First-principles data

hybrid DFT (HSE06) predicts that AmCl₃ (americium(III) chloride) [P6₃/m] has a largest on-site spin moment of 5.822 μ_B.
OFR2 predicts that CrAs2 [Cmc21] has a calculated VBM–CBM gap of 0.00 eV.
hybrid DFT (HSE06) predicts that defect chalcopyrite manganese gallium selenide (+1% [001] uniaxial strain) has a largest on-site spin moment of 4.493 μ_B, a median optical transition energy of 6.345 eV, an E(ε) − E(0) of 0.272 meV atom⁻¹ and a σ (uniaxial, tension positive) of 0.324 GPa. Experiment gives unstrained MnGa2Se4 (I-4) an ordered moment of 4.8 μB (for Mn, neutron powder diffraction at 4.2 and 3 K).
DFT-PBEsol predicts that AgPt₂PdO₆ [Cmmm] (ε_biax = +2.4% in the (001) plane) has an optical reflectivity at a wavelength of 589 nm of 43.61 %, an index of refraction at 589 nm of 3.725, an absorption index k at 589 nm of 2.024, an index of refraction at 193 nm of 1.573 and an absorption index k at 193 nm of 1.455.
MACE-MPA-0 (machine-learned potential) predicts that Cu₄BeS₅ [R3m] (ε_biax = -1% in the (11-20) plane) has an E(ε) − E(0) of 1.347 meV atom⁻¹ and a ⟨σ_∥⟩ (tension positive) of -1.253 GPa.
DFT (r2SCAN) gives CaIn3 [Pm-3m] (remark: doubtful) an electronic DOS in a window of about ±0.2 eV centered on the Fermi energy of 0.446 states/eV per atom and an avg. Fermi velocity v_F of 8.735 10⁵ m/s.
hybrid DFT (HSE06) predicts that OsTiSr₂O₆ [Fm-3m] has an electronic DOS in a window of about ±0.2 eV centered on the Fermi energy of 0.445 states/eV per atom, a c11 of 176.1 GPa, a c12 of 218.3 GPa and a c44 of 44.76 GPa.
PET-OMat-S (machine-learned potential) predicts that Zn₄Cu₄Pd₄Ti₂ZrHf [I-42m] has a lowest ω_opt(Γ) (< 0 if imaginary) of -28.93 1/cm.
PET-MAD-S 1.6 (machine-learned potential) predicts that Ag5Cu3 [I4mm] has a volume per atom of 15.2 Å3/atom.
optPBE-vdW predicts that Lu2ZnNi2 [Immm] has an electronic DOS in a window of about ±0.2 eV centered on the Fermi energy of 0.634 states/eV per atom.
DFT (r2SCAN) predicts that CuLaSbS [R-3m] has an E_f of -1.17 eV/atom.
r2SCAN+SOC predicts that HfWTe₄ [Cm] has an electronic DOS in a window of about ±0.2 eV centered on the Fermi energy of 0.613 states/eV per atom.
CHGNet 0.3.0 (machine-learned potential) gives Ir₂UGe₂ [I4/mmm] (ε_biax = +2% in the (001) plane) (remark: not the ground state) an E(ε) − E(0) of 3.090 meV atom⁻¹ and a ⟨σ_∥⟩ (tension positive) of 1.004 GPa.
hybrid DFT (HSE06) predicts that cubic strontium ferrate(IV) (parallel spin alignment) has a magnetic moment per atom of 0.80 μB/atom. Measurements on SrFeO3 (Pm-3m) find a saturation moment per atom of 0.7 μB (in a saturating field, 4 K, pulsed-field magnetization along [111]).
SCAN predicts that ZrSiC₂ [P6₃mc] has an E_f of -0.11 eV/atom.
MS-B86bl gives TiZnCl₆ [R-3] a conduction-band effective mass of 1.52 m₀.
DFT-PBEsol gives CdHf₃C [Cmcm] a volume per atom of 17.7 Å3/atom.
PET-OMat-S (machine-learned potential) predicts that Ga₂Ag₂La [I4/mmm] has a c44 of 30.46 GPa, a Poisson's ratio from the Hill-averaged bulk and shear moduli of 0.342, a polycrystalline longitudinal sound velocity of 3.709 km s⁻¹, a shear sound speed (polycrystalline) of 1.818 km s⁻¹ and an elastic Debye temperature θ_D of 218.4 K.
mBEEF gives In₆ScY [P4/mmm] (remark: doubtful: it includes the strain energy of another functional's geometry) an E_f of -0.49 eV/atom.
DFT-PBEsol gives BiYO₄ [I4₁/amd] (ε_biax = -2.4% in the (001) plane) a conduction-band effective mass of 0.23 m₀.
rev-vdW-DF2 predicts that ZrTeHI [R3m] has a c13 of 9.20 GPa, a c33 of 38.65 GPa, a c44 of 8.31 GPa and a Poisson's ratio from the Hill-averaged bulk and shear moduli of 0.253.
DFT (r2SCAN) gives Ir₂RuWO₈ [Cmm2] a length of lattice vector a of 6.451 Å, a lattice constant b of 6.559 Å, a unit cell dimension c of 6.203 Å, a density ρ of 10.09 g/cm^3, a mean NN distance of 1.952 Å and a smallest first-neighbour distance of ruthenium of 1.964 Å.
DFT-PBEsol gives Zr₆TaSc [P-6m2] a volume per atom of 21.8 Å3/atom.
DFT-PBEsol predicts that CoTaSi [Pnma] has an elastic Debye temperature θ_D of 498.1 K.
DFT (r2SCAN) gives Co₂CrGe [P4/mmm] (under 6 GPa pressure) a magnetic moment per atom of 1.00 μB/atom.
DFT (r2SCAN) predicts that NbTaLa₂O₈ [P2] has a harmonic mean of the directional hole effective masses of 1.931 m₀.
DFT-PBEsol gives LaCoO₃ (lanthanum cobaltite) [P4/mbm] a magnetic moment per atom of 0.27 μB/atom. In the lab, LaCoO3 (perovskite, pseudocubic) shows a saturation moment per atom of 0.7 μB (10 K, per Co, at 25 kOe in plane; epitaxial film, tensile-strained on SrTiO3/Si(100), SQUID magnetometry).
mBEEF predicts that AsS (arsenic monosulfide) [Cmc2₁] (remark: doubtful: it includes the strain energy of another functional's geometry) has an energy per atom referenced to the C2/c structure of 363.6 meV atom⁻¹.
MVS gives L10 MnRh [P4/mmm] an electronic DOS in a window of about ±0.4 eV centered on the Fermi energy of 0.986 states/eV per atom and a largest on-site spin moment of 3.588 μ_B. When it is measured, the ordered moment is 2.3 μB (tetragonal CuAu (L1_0) type, for Mn, 77 K, neutron diffraction).
DFT-PBEsol gives V7Ni [Im-3m] an electronic DOS in a window of about ±0.2 eV centered on the Fermi energy of 1.215 states/eV per atom, an arithmetic mean of the Voigt and Reuss shear moduli of 53.02 GPa, a Hill-averaged Young's modulus of 146.4 GPa, a c11 of 324.1 GPa, a c12 of 145.2 GPa and a c44 of 36.84 GPa.
DFT-PBEsol gives CrCuCl₃Br [P1] (remark: not the ground state) a volume per atom of 24.8 Å3/atom.
DFT-PBEsol gives Ni₃Co₃Ir [R3m] a magnetic moment per atom of 1.00 μB/atom.